Calculated properties

We ran r²SCAN on tetragonal MnPd5S in P4/mmm, no. 123 and found that its a-axis lattice constant is 3.936 angstrom and its c-axis lattice parameter is 6.857 angstrom. When tetragonal In6AlSb7 in I-4m2, no. 119 is calculated with HSE06, the theoretical widest DOS gap near the Fermi level EF is 0.506 eV and the theoretical HOMO-LUMO energy gap ΔEHL is 0.506 eV. When rhombohedral Fe4Ni(10-11) surface in R-3m, no. 166 (slab thickness = 4.2 Å) is calculated with r2SCAN+rVV10, the net magnetization is 2.52 μB/atom. We ran GGA-PBEsol on triclinic Li6Nb2PO6 in P1, no. 1 (middle pair) (remark: doubtful) and found that its defect pairing energy (negative when pairing is favourable) is -0.335 eV. We ran r2SCAN+rVV10 on Zn_In in rhombohedral Pd4In3 in R-3, no. 148 (substitution level 1/12) and found that its DOS near EF (about ±0.4 eV) is 0.365 states/eV per atom. When Mn_Hf in scheelite-type HfGeO4 (substitution level 1/4) is calculated with vdW-DF, the net μ_spin per cell is 3 Bohr magnetons and the largest local spin magnetic moment μ_spin is 2.856 Bohr magnetons. We ran HSE06 on USb in Fm-3m and found that its net magnetization is 1.44 μB/atom. We ran r²SCAN on V_Ag× in rhombohedral Sc4Pd2AgGa in R-3m, no. 166 (32 atoms/cell) and found that its mean radial displacement of the defect's first coordination shell (positive outward) is -0.082 angstrom and its largest atomic shift in the host crystal is 0.086 angstrom. We ran GGA-PBEsol on a (001) slab of CuSn2 (ca. 12 Å thick, outermost tin exchanged for aluminum) and found that its mean nearest-neighbor separation is 2.624 angstrom, its separation of the outermost nuclei along the surface normal is 9.107 angstrom and its minimum distance d_min from a substitution site to any atom in the rest of the slab is 2.485 angstrom. When undoped SiC (24-layer polytype, R3m) is measured, the band gap is 2.73 eV (optical). When O_C (site 3 of 8) in 24R-SiC in R3m, no. 160 (12.5% O-doped) is calculated with LDA, the theoretical widest DOS gap near the Fermi level EF is 0.469 eV and the theoretical HOMO-LUMO energy gap ΔEHL is 0.469 eV. We ran r²SCAN on a (110) film of Zr5NO2 (about 10 Å thick (on the ordered crystal's own axes), with C for the outermost O) and found that its DOS near EF (about ±0.2 eV) is 0.521 states/eV per atom. We ran r²SCAN on V_Ge× (site 2 of 2) in tetragonal Zn3Ga2Ge3N8 in P-4, no. 81 (32 atoms/cell) and found that its mean radial displacement of the defect's first coordination shell (positive outward) is 0.248 angstrom and its largest atomic shift in the host crystal is 0.252 angstrom. We ran HSE06 on Mg_Ti in rhombohedral Ti2NbTa2C5 in R-3m, no. 166 (substitution level 1/8) and found that its DOS near EF (about ±0.4 eV) is 0.215 states/eV per atom. We ran PET-MAD-S 1.6 (machine-learned potential) on tetragonal Mg4Cd4S4Te3Se in I4/mmm, no. 139 and found that its isotropic shear modulus μ (Hill approximation) is 32.11 GPa, its E_VRH is 82.51 GPa, its highest Γ-point phonon frequency of the simulation cell is 294.0 cm^-1, its Poisson's ratio νH in the Hill approximation is 0.285, its vL (polycrystal) is 4.544 km s⁻¹ and its speed of sound (shear waves, polycrystal) is 2.492 km s⁻¹. When tetragonal ScPd14Zn in P4/mmm, no. 123 is calculated with r2SCAN+SOC, the DOS near EF (about ±0.4 eV) is 1.008 states/eV per atom. We ran BEEF-vdW on Mo_Co× in tetragonal Mo6CoPt in P4/mmm, no. 123 (32-atom supercell, referenced to the pure elements) (remark: doubtful: it includes the strain energy of another functional's geometry) and found that its ΔEf is 1.27 eV.